First-principles data

## half-Heusler TiPtSn (F-43m), -3% biaxial strain in the (001) plane
CHGNet 0.3.0 (machine-learned potential) results
volume: 20 Å³ per atom
lab value: unstrained TiPtSn (F-43m): volume = 19.48 Å³/atom (diffraction)

## Ni₂Pt₂GeSi₃ (Pm), 7.5 GPa
DFT-PBEsol results
density of states within about 0.4 eV of the Fermi level: 0.269 states/eV per atom

## BaTiS₂H₂ (Pmm2), constrained to the BaTiSe₂H₂ lattice
DFT-PBE results
mean distance to the nearest neighbour: 2.248 Å
mean distance from the S site to its first shell of neighbours: 2.795 Å

## SnGe3Si8 (P3m1), +2.4% biaxial strain in the (0001) plane, other dimensions held
DFT-PBEsol results
energy relative to the unstrained cell: 14.21 meV/atom
mean in-plane stress, positive in tension: 4.249 GPa

## pyrite-type CdSe₂ (Pa-3), (001) biaxial strain, ε = +1%
DFT-PBEsol results
density: 6.158 g/cm³
mean distance to the nearest neighbour: 2.512 Å
shortest distance from Se to its first shell of neighbours: 2.382 Å
longest distance from Se to its first shell of neighbours: 2.382 Å
strain normal to the (001) plane: -1.133 %

## Ba₃HfTi₂O₉ (Cm), (001) biaxial strain, ε = -2.25%
MACE-MPA-0 (machine-learned potential) results
volume: 13 Å³ per atom

## WTaS₃Se, isolated sheet
DFT-r2SCAN results
density of states within about 0.2 eV of the Fermi level: 0.414 states/eV per atom
mean in-plane Young's modulus of the sheet: 123.9 N/m

## Sr₂VTeO₆ (R-3m)
PBE+U results
largest spin moment on one atom: 2.620 μB

## TaNb₂C₃ (P-6m2)
DFT-PBEsol results
formation energy: -0.2 eV per atom

## rhombohedral MoS₂, (0001) biaxial strain, ε = -3%
HSE06@PBE results
theoretical band gap: 1.4 eV

## VNbSe₄ (P-6m2)
rev-vdW-DF2 results
magnetic moment: 0.1 μB per atom

## SnTa₄C₃Ge₂ (P3m1)
DFT-PBE results
density of states within about 0.2 eV of the Fermi level: 0.498 states/eV per atom

## PbMg₂SeTe₂ (Cm), constrained to the PbCd₂SeTe₂ lattice
r2SCAN+rVV10 results
theoretical band gap: 1.5 eV

## wurtzite InP (P6₃mc), 1 GPa
HSE06@PBE results
theoretical band gap: 1.2 eV
lab value: InP (P63mc): band gap = 1.42 eV (nanostructure, 300 K, photoluminescence)

## BaCaTi₂O₆ (P4/mmm)
DFT-PBE results
remark: doubtful
hole mass (harmonic mean over directions): 1.242 m_e

## ordered In₀.₇₅Ga₀.₂₅P (P-4m2), (001) biaxial strain, ε = +1.6%
DFT-PBE results
volume: 25 Å³ per atom